Calculated properties

triclinic TaSb7F40 [P-1] by HSE06 => calculated energy gap 5.9 eV
orthorhombic In2SnO5 [Cmc21] by HSE06 => calculated energy gap 2.8 eV
rhombohedral Ag8Ga7CrO16 [R-3m] by HSE06 => calculated energy gap 2.1 eV
orthorhombic AgCuS (copper silver sulfide) [Pnma] by DD-r²SCANH with spin-orbit coupling => calculated energy gap 1.1 eV; vs measured: AgCuS (room-temperature orthorhombic (beta), Cmc21): band gap = 1.25 eV (powder, 300 K, diffuse reflectance)
tetragonal ordered Cd0.2Zn0.8Te0.8S0.2 [I-4] by HSE06 => calculated energy gap 2.1 eV
tetragonal Cs2GeI4 [I4/mmm] by HSE06+D3 => calculated energy gap 1.2 eV
orthorhombic HfAsS [Immm] by HSE06 => calculated energy gap 0.0 eV
cubic NaF (sodium fluoride) [F-43m] by HSE06 => calculated energy gap 7.7 eV; vs measured: NaF (Fm-3m): band gap = 11.5 eV
Sillén X1 phase BaBiO2Br by HSE06 => calculated energy gap 4.2 eV
Ba2HoSbO6 [Fm-3m] by HSE06 (remark: 4f levels left out) => calculated energy gap 5.6 eV
cubic Mo3Al2N [P4132] by r²SCAN => calculated energy gap 0.0 eV
chalcopyrite BeSiAs2 by HSE06 => calculated energy gap 1.7 eV
rhombohedral Ti4O [R-3] by r²SCAN => calculated energy gap 0.0 eV
monoclinic ZrSeS2 [P21/m] by optB86b-vdW => calculated energy gap 0.5 eV
CaBi2Ta2O9 [Cmc21] by HSE06 => calculated energy gap 4.3 eV
trigonal Mg3BiSb [P3m1] by HSE06 => calculated energy gap 0.4 eV
tetragonal ordered InAs0.5P0.5 [P-4m2] by DD-r²SCANH with spin-orbit coupling => calculated energy gap 0.8 eV
trigonal BaCd2P2 [P-3m1] by HSE06 => calculated energy gap 1.5 eV; vs measured: band gap = 1.46 eV (powder, photoluminescence)
trechmannite (AgAsS2) by r²SCAN+rVV10 => calculated energy gap 1.5 eV; vs measured: AgAsS2 (phase not stated): band gap = 1.95 eV
trigonal Bi2SbTe3 [P-3m1] by HSE06 with spin-orbit coupling => calculated energy gap 0.0 eV
Ag2ZnSiSe4 [I-4] by G0W0 with spin-orbit coupling => calculated energy gap 2.1 eV
PbSnTe2 [R-3m], start: r²SCAN by GW (G0W0@r²SCAN) => calculated energy gap 0.7 eV
orthorhombic CsBi2CuS4 [Cmc21] by HSE06 => calculated energy gap 1.3 eV
monoclinic CdZn2S3 [Cc], start: r²SCAN by GW (G0W0@r²SCAN) => calculated energy gap 3.1 eV
triclinic ordered AgGa0.5Al0.5Te0.0625Se1.9375 [P1] by HSEsol => calculated energy gap 1.8 eV
In16SiAs15 [I-43m] by r²SCAN+rVV10 => calculated energy gap 0.0 eV
monoclinic Mg2Zr3O8 [C2/m] by HSE06 => calculated energy gap 5.5 eV
kesterite-type copper zinc tin sulphide by r²SCAN => calculated energy gap 0.5 eV
orthorhombic NbSeOF7 [Pnma] by HSE06 => calculated energy gap 6.4 eV
monoclinic GeSeS [P21/c] by HSE06 => calculated energy gap 2.7 eV
Zr2GeAsTe2 [P-4m2] by r²SCAN+D4 => calculated energy gap 0.0 eV
monoclinic La5Pt2O12 [C2/m] by HSE06 => calculated energy gap 0.5 eV